Computed values

DFT (PBEsol) gives Te substituting for Bi (site 2 of 2) in BaBiO3 (P-1) (1 in 6) a lattice constant a of 6.110 Å, a b-axis length of 6.110 Å, a length of lattice vector c of 6.143 Å, a ⟨dNN⟩ (dopant site, 6-fold coordination) of 1.965 Å and a volume change per atom of -0.104 %.
Experiment gives PbC4O4 (I41/amd) a = 7.284, c = 10.325 Å (SrADC type, tetragonal, 300 K, X-ray diffraction). hybrid DFT (HSE06) predicts that lead squarate (PbC4O4) (I4_1/amd) has a lattice constant a of 7.406 Å and a length of lattice vector c of 10.36 Å.
DFT (r2SCAN) gives AgAl6NiRu2 (C2) a lattice constant a of 4.425 Å, a b-axis length of 14.15 Å and a length of lattice vector c of 4.419 Å.
DFT (PBEsol) predicts that PdSn6Bi2 (P31m) has a lattice constant a of 8.158 Å and a length of lattice vector c of 4.165 Å.
DFT (r2SCAN) gives N4NbTiZr2 (P4mm) a lattice constant a of 3.163 Å and a length of lattice vector c of 8.937 Å.
DFT (r2SCAN) gives Pt replacing Ni (Pt_Ni) in Fe3Ni (Pm-3n) (25% Pt) a lattice constant a of 4.584 Å, a ⟨dNN⟩ (dopant site, 12-fold coordination) of 2.608 Å and a volume change per atom of 3.243 %.
DFT (r2SCAN) predicts that Ta substituting for Nb in NbCo4Ni (F-43m) (1 in 4) has a lattice constant a of 6.597 Å, a ⟨dNN⟩ (dopant site, 16-fold coordination) of 2.759 Å and a volume change per atom of -0.185 %.
DFT (r2SCAN) predicts that NiO6Pb2Pt (R3) (remark: not the ground state) has a lattice constant a of 5.566 Å and a length of lattice vector c of 13.92 Å.